{"compound": "SiGe", "space_group": "P3m1", "method": "PBEsol", "hole mass (harmonic mean over directions) [m_e]": 0.120}
{"compound": "PbSnF2Cl2", "space_group": "P4mm, No. 99", "method": "PBEsol", "hole mass (harmonic mean over directions) [m_e]": 1.192}
{"compound": "MgZn5O6", "space_group": "R3, No. 146", "method": "PBEsol", "hole mass (harmonic mean over directions) [m_e]": 0.575}
{"compound": "Mg3ZnS4", "space_group": "C2/m, No. 12", "method": "PBEsol", "remark": "doubtful", "hole mass (harmonic mean over directions) [m_e]": 0.695}
{"compound": "W2Mo2Se3Te5", "space_group": "P3m1", "system": "+2% uniaxial strain along [0001], other dimensions held", "method": "rev-vdW-DF2", "hole mass (harmonic mean over directions) [m_e]": 0.766, "energy relative to the unstrained cell [meV/atom]": 1.083, "uniaxial stress, positive in tension [GPa]": 0.797}
{"compound": "β-NaFeO2-type ZnGeN2", "system": "biaxially strained by +4.5% in the (001) plane, cell otherwise fixed", "method": "LDA", "hole mass (harmonic mean over directions) [m_e]": 0.366, "energy relative to the unstrained cell [meV/atom]": 59.04, "mean in-plane stress, positive in tension [GPa]": 16.94}
{"compound": "ZnSiO3", "space_group": "R32, No. 155", "method": "PBE", "remark": "doubtful", "hole mass (harmonic mean over directions) [m_e]": 1.317}
{"compound": "BaFe2TiO6", "space_group": "R3, No. 146", "system": "uniaxial [0001] strain of +2%", "method": "r²SCAN", "hole mass (harmonic mean over directions) [m_e]": 1.699, "largest spin moment on one atom [μB]": 3.953, "energy relative to the unstrained cell [meV/atom]": 2.680, "uniaxial stress, positive in tension [GPa]": 3.867}
{"compound": "ZrPtS4", "space_group": "P2/m, No. 10", "method": "PBE+D3(BJ)", "hole mass (harmonic mean over directions) [m_e]": 0.530}
{"compound": "C", "space_group": "Fd-3m", "expt.": "hole mass = 1.1 m_e (diamond, single crystal, effective mass from Hall data, natural p-type, Hall measurements)", "method": "LDA (VWN)", "hole mass (harmonic mean over directions) [m_e]": 0.348}
{"compound": "CaCd2P2", "space_group": "P-3m1, No. 164", "system": "under 1.5 GPa", "method": "PBE", "hole mass (harmonic mean over directions) [m_e]": 0.181}
{"compound": "Mg2SnGeO6", "space_group": "R3, No. 146", "system": "+0.5% equibiaxial strain in (0001)", "method": "PBE", "hole mass (harmonic mean over directions) [m_e]": 2.012, "energy relative to the unstrained cell [meV/atom]": 0.525, "mean in-plane stress, positive in tension [GPa]": 1.853}
{"compound": "GaAl3O6", "space_group": "R3, No. 146", "system": "uniaxial [0001] strain of +3%", "method": "PBE+D3(BJ)", "remark": "doubtful", "hole mass (harmonic mean over directions) [m_e]": 1.807}
{"compound": "In3GaSe4", "space_group": "P3m1, No. 156", "method": "PBEsol+D3(BJ)", "remark": "doubtful: the gap is so narrow that the bands may be inverted", "hole mass (harmonic mean over directions) [m_e]": 0.091}
{"compound": "wurtzite CdTe", "space_group": "P63mc", "expt.": "CdTe (F-43m): hole mass = 0.72 mₑ (of the heavy hole)", "method": "PBE", "hole mass (harmonic mean over directions) [m_e]": 0.166}
{"compound": "SiO2", "space_group": "Ima2, No. 46", "system": "+0.8% equibiaxial strain in (001)", "method": "GLLB-SC", "remark": "doubtful", "hole mass (harmonic mean over directions) [m_e]": 4.776}
{"compound": "YInN2", "space_group": "R-3m, No. 166", "method": "revTPSS", "hole mass (harmonic mean over directions) [m_e]": 0.609}
{"compound": "SnSi13", "space_group": "R3", "method": "PBEsol", "hole mass (harmonic mean over directions) [m_e]": 0.214, "shear modulus (Hill average) [GPa]": 57.28, "Young's modulus (Hill average) [GPa]": 141.3, "elastic constant C11 [GPa]": 171.5, "elastic constant C12 [GPa]": 50.68}
{"compound": "MgSnTa2O8", "space_group": "Amm2", "system": "+0.5% biaxial strain in the (010) plane", "method": "r²SCAN", "hole mass (harmonic mean over directions) [m_e]": 1.487}
{"compound": "GaAlBN3", "space_group": "P3m1, No. 156", "method": "mBJ", "hole mass (harmonic mean over directions) [m_e]": 0.658}
{"compound": "Cd3S2Se", "space_group": "Cm, No. 8", "method": "SCAN", "hole mass (harmonic mean over directions) [m_e]": 0.350}
{"compound": "wurtzite ZnS", "system": "uniaxial [11-20] strain of -3.6%", "expt.": "unstrained ZnS (P63mc): hole mass = 1.4 m_e (along c, top)", "method": "PBEsol", "hole mass (harmonic mean over directions) [m_e]": 0.432, "energy relative to the unstrained cell [meV/atom]": 7.872, "uniaxial stress, positive in tension [GPa]": -3.559}
{"compound": "MgCd2ZnO4", "space_group": "Pm, No. 6", "system": "uniaxial [001] strain of +3%", "method": "PBE", "remark": "doubtful", "hole mass (harmonic mean over directions) [m_e]": 0.375}
{"compound": "Li2TaNbO6", "space_group": "R3, No. 146", "method": "RPBE", "hole mass (harmonic mean over directions) [m_e]": 1.857}